Computed values

## Ti2MoNi in Cmmm
HISS results
electronic DOS in a window of about ±0.4 eV centered on the Fermi energy: 0.565 states/eV per atom

## Ti3Bi in P6_3/mmc
DFT-PBEsol results
electronic DOS in a window of about ±0.4 eV centered on the Fermi energy: 1.350 states/eV per atom
highest Γ-point phonon frequency of the simulation cell: 253.0 cm-1

## SrCaPt2Ga in C2
BEEF-vdW results
electronic DOS in a window of about ±0.4 eV centered on the Fermi energy: 0.448 states/eV per atom
formation energy referenced to the Immm phases of Ca2Pt2Ga and Sr2Pt2Ga: 9.413 meV/atom

## ordered Mg0.25Hg0.75Se in Pm-3m
MS2 results
electronic DOS in a window of about ±0.4 eV centered on the Fermi energy: 0.347 states/eV per atom

## SrNiAuZn2 in Cmcm
HSEsol results
electronic DOS in a window of about ±0.4 eV centered on the Fermi energy: 0.397 states/eV per atom
G_VRH: 20.58 GPa
Young's modulus (Voigt–Reuss–Hill average): 56.70 GPa
highest Γ-point phonon frequency of the simulation cell: 219.2 cm-1
Poisson's ratio (Hill): 0.377
polycrystalline longitudinal sound velocity: 3.558 km/s

## LaMn2Ge2N in Cmmm, (001) biaxial strain, ε = +1%
DFT-HSE06 results
remark: doubtful: this method may have relaxed the cell to another structure than the given one
electronic DOS in a window of about ±0.4 eV centered on the Fermi energy: 0.308 states/eV per atom
spin polarization P close to the Fermi level: 12.14 %
maximum spin magnetic moment on a single atom: 4.104 Bohr magnetons
elastic strain energy: -8.327 meV/atom
average in-plane stress (tensile positive): 0.914 GPa

## TaTi2Co9 in P-3m1
r2SCAN+rVV10 results
electronic DOS in a window of about ±0.4 eV centered on the Fermi energy: 1.034 states/eV per atom

## KS8 in I-4m2
r2SCAN+D4 results
electronic DOS in a window of about ±0.4 eV centered on the Fermi energy: 0.370 states/eV per atom

## ZrW2N3 in R32
optB88-vdW results
electronic DOS in a window of about ±0.4 eV centered on the Fermi energy: 0.365 states/eV per atom

## Ga2AlN2As in P3m1, on the lattice of Ga2AlN2P
revTPSS results
electronic DOS in a window of about ±0.4 eV centered on the Fermi energy: 0.124 states/eV per atom

## InPb in Fddd
HISS results
electronic DOS in a window of about ±0.4 eV centered on the Fermi energy: 0.425 states/eV per atom

## Pt3MoSe2Te6 in P3m1
r2SCAN-L results
electronic DOS in a window of about ±0.4 eV centered on the Fermi energy: 0.498 states/eV per atom

## cupric selenite (CuSeO3) in P2_1/m, using the AgSeO3 cell parameters
DFT-r2SCAN results
electronic DOS in a window of about ±0.4 eV centered on the Fermi energy: 0.188 states/eV per atom
spin polarization P close to the Fermi level: -53.02 %
maximum spin magnetic moment on a single atom: 0.606 Bohr magnetons
measured: unstrained CuSeO3 (monoclinic, P21/c): ordered moment 0.46 μB (for Cu, 1.5 K, neutron diffraction)

## ScMnFeCo3 in R3m
DFT (LDA) results
electronic DOS in a window of about ±0.4 eV centered on the Fermi energy: 1.150 states/eV per atom
spin polarization P close to the Fermi level: -33.87 %
maximum spin magnetic moment on a single atom: 3.399 Bohr magnetons

## Eu2O2S in P-3m1
DFT-PBEsol results
electronic DOS in a window of about ±0.4 eV centered on the Fermi energy: 2.013 states/eV per atom
spin polarization P close to the Fermi level: 99.83 %
maximum spin magnetic moment on a single atom: 6.099 Bohr magnetons

## W2ZnO4 in Fd-3m, (111) biaxial strain, ε = -2.25%
DFT-PBEsol results
electronic DOS in a window of about ±0.4 eV centered on the Fermi energy: 0.408 states/eV per atom
elastic strain energy: 3.538 meV/atom
average in-plane stress (tensile positive): -2.077 GPa